Calculated properties

compound	space group	case	theory	heat of formation [eV per atom]	experiment
monoclinic Sb2SeS2	P2_1, monoclinic	-	r2SCAN+rVV10	-0.26	-
rhombohedral K4SeS2	R-3m, rhombohedral	-	r2SCAN+rVV10	-1.14	-
hexagonal SmRh2	P6/mmm, hexagonal	-	GGA-PBE	-0.44	SmRh2 (Fd-3m): formation enthalpy -196.5 kJ/mol (direct synthesis calorimetry at 1273 K)
NaLiSe	Pnma	-	r2SCANh	-1.39	-
monoclinic BaCu2ThTe4	Cm, monoclinic	-	HSEsol	-1.13	-
triclinic Be2HBO3F2	P1, triclinic	-	HSE	-2.65	-
cubic LiPd2Sn	Fm-3m, cubic	-	r²SCAN	-0.64	-
Mn3Ir3Ga2B	P-62m	-	r²SCAN	-0.48	-
rhombohedral Ti2Zn	R-3m, rhombohedral	no spin	HSE06+D3	-0.03	-
tetragonal CsLiCdS2	I-4m2, tetragonal	-	HSE	-1.18	-
hexagonal SrHg2F6	P-62m, hexagonal	-	r2SCAN+rVV10	-2.53	-
SrPdF4	P42/mmc	-	r²SCAN	-2.75	-
tetragonal SrCdBi2	I4/mmm, tetragonal	-	r2SCAN+rVV10	-0.59	-
monoclinic NbSiBr6Cl2	C2/m, monoclinic	-	r2SCAN+rVV10	-1.08	-
tetragonal ScUO4	I4/mcm, tetragonal	-	r²SCAN	-3.67	-
monoclinic Cs2Be2O3	P2_1/c, monoclinic	-	r²SCAN	-2.25	-
tetragonal TmPt3B	P4mm, tetragonal	-	GGA-PBE	-0.93	-
NaLiBeF4	P63	-	r²SCAN	-3.24	-
rhombohedral OsBeB3	R3m, rhombohedral	-	GGA-PBE	0.10	-
hexagonal ScNi3Zn2	P6/mmm, hexagonal	-	GGA-PBE	-0.34	-
tetragonal ThB2C2	P4/mbm, tetragonal	-	r²SCAN	-0.45	-
cubic Th3Sn2Te2	I2_13, cubic	-	GGA-PBE	-0.86	-
Mn2NCl	P-3m1	-	r2SCAN+U+rVV10	-0.78	-
V4FeOsSi2	Pm	-	r²SCAN	-0.49	-